LuF3 (space group Pm-3m), +2.4% uniaxial strain along [001], other dimensions held
functional: r2SCAN+D4
theoretical energy gap: 6.7 eV

post-aragonite CaCO3 (space group Pmmn), at 2 GPa
functional: DFT-HSE06
theoretical energy gap: 6.3 eV

YLaNa2S4 (space group P2/m), on the lattice of Na2LaYSe4
functional: DFT-HSE06
theoretical energy gap: 3.6 eV

SnCa2O4 (space group I4/mmm)
functional: GW (G0W0 from r2SCAN)
theoretical energy gap: 5.1 eV
observed: SnCa2O4 (Pbam): band gap = 5.05 eV

3R-MoSe2
functional: GFN1-xTB (tight binding)
remark: doubtful: it relaxed to a cell whose proportions differ from the given one's by over 8%
theoretical energy gap: 1.0 eV
observed: MoSe2 (R3m): optical gap = 1.54 eV (nanostructure, 1 layer, photoluminescence)

B4AlP3As2 (space group Imm2)
functional: PBE0
theoretical energy gap: 2.0 eV

TlGeBiI6 (space group P312), on the lattice of CsGeBiI6
functional: DFT-HSE06
theoretical energy gap: 2.8 eV

chalcopyrite GaAgS2, +0.8% biaxial strain in the (110) plane
functional: DFT-HSE06
theoretical energy gap: 2.2 eV
observed: unstrained GaAgS2 (I-42d): band gap = 2.7 eV (77 K, photoluminescence excitation)

hexagonal Pd2Si, +2% biaxial strain in the (10-10) plane, other dimensions held
functional: DFT-HSE06
theoretical energy gap: 0.0 eV
observed: unstrained Pd2Si (P-62m): band gap = 0 eV (a metal, no gap)

ordered Hf0.25Ti0.25Zr0.5S2 (space group C2)
functional: rev-vdW-DF2
theoretical energy gap: 0.4 eV

Bi5InSr2 (space group I4/mmm), started as I4/mmm
functional: rMS-RPBEl
theoretical energy gap: 0.0 eV

ScTa2Ga4 (space group I4/mmm), on the lattice of ScV2Ga4
functional: AM05
theoretical energy gap: 0.0 eV